Computed values

crystal, space group, system, theory, remark, result, experiment
ZrVC, "R3m, rhombohedral", -, PBEsol, without LO-TO splitting, top zone-centre optical mode 620 1/cm, -
hcp Zn, P63/mmc, at 8 GPa, PBEsol, doubtful, ⟨v_F⟩ 14.31 10⁵ m/s, -
SnGeSSe, "R3m, rhombohedral", under biaxial strain of +3% in the (0001) plane, HSE06, -, calculated lowest direct bandgap 0.354 eV, -
marcasite-type iron diselenide, "Pnnm, orthorhombic", under 2 GPa, PBEsol, -, cell volume per atom 16 Å^3/atom, FeSe2 (Pnnm) at ambient pressure: volume = 16.58 Å³/atom (diffraction)
hafnium(III) nitride, "Fm-3m, cubic", lattice parameters set to HfC values, r2SCAN, -, DOS near E_F (about ±0.2 eV) 0.327 states/eV per atom; ⟨v_F⟩ 10.37 10⁵ m/s; orientationally averaged unscreened plasma frequency 8.802 eV; orientation-averaged ρλ product 6.942 10⁻¹⁶ Ω m², "HfN (Fm-3m): plasma energy = 8.09 eV (film, 295 K, Drude-Lorentz fit to published optical spectra)"
MgZnSe2, "R-3m, rhombohedral", -, PBEsol, -, B_0 73 GPa, -
CdZnS2, "P-4m2, tetragonal", -, PBEsol, -, B_0 70 GPa, -
Au2PdSn, "P-6m2, hexagonal", -, PBEsol, doubtful, ⟨v_F⟩ 6.869 10⁵ m/s, -